{"formula": "Co4IrZr", "sg": "F-43m, no. 216", "case": "under uniaxial strain of +0.5% in the [001] direction", "xc": "r2SCAN", "magnetic moment [μB/atom]": 1.2}
{"formula": "Pb2RuCaO6", "sg": "R-3, no. 148", "case": "under uniaxial strain of +1.5% in the [1-100] direction", "xc": "r2SCAN+rVV10", "magnetic moment [μB/atom]": 0.2}
{"formula": "FeNi7", "sg": "P-6m2", "xc": "r2SCAN", "magnetic moment [μB/atom]": 1.0}
{"formula": "MgCoZn4O6", "sg": "P3", "xc": "HSE06", "magnetic moment [μB/atom]": 0.2}
{"formula": "ReTe2Cl12", "sg": "P-1, no. 2", "case": "under uniaxial strain of -1.2% in the [001] direction", "xc": "r2SCAN-L", "magnetic moment [μB/atom]": 0.2}
{"formula": "GaAl3Mn3YO12", "sg": "R-3, no. 148", "case": "uud state", "xc": "AM05", "magnetic moment [μB/atom]": 0.2}
{"formula": "Fe2SrBa3O9", "sg": "P-3m1, no. 164", "xc": "HSE06", "magnetic moment [μB/atom]": 0.0}
{"formula": "Cr3PtAu4", "sg": "P2/m", "case": "+1.2% uniaxial strain along [100]", "xc": "PBEsol", "magnetic moment [μB/atom]": 0.0}
{"formula": "Zn2Fe3Ho", "sg": "P6/mmm, no. 191", "xc": "HSE06", "magnetic moment [μB/atom]": 1.8}
{"formula": "PtFeSi", "sg": "P63/mmc, no. 194", "xc": "r2SCAN", "magnetic moment [μB/atom]": 0.9}
{"formula": "PuCsCO5", "sg": "P63/mmc, no. 194", "xc": "mBEEF", "magnetic moment [μB/atom]": 0.4}
{"formula": "Ni2Cr3O8", "sg": "Cmc21", "xc": "PBE+U", "magnetic moment [μB/atom]": 0.2}
{"formula": "CoPt3", "sg": "P4/nmm", "xc": "PBEsol", "magnetic moment [μB/atom]": 0.5, "measured": "Co0.25Pt0.75 (Pm-3m): saturation moment per atom 0.61 μB"}
{"formula": "BeSrCaFeO6", "sg": "F-43m", "xc": "SCAN", "magnetic moment [μB/atom]": 0.4}
{"formula": "InAlMn2", "sg": "P4/mmm, no. 123", "xc": "v2-sregTM", "magnetic moment [μB/atom]": 1.4}
{"formula": "TiInTlKCl6", "sg": "R3, no. 146", "case": "+2% biaxial strain in (11-20), no Poisson relaxation", "xc": "HSE06", "magnetic moment [μB/atom]": 0.1}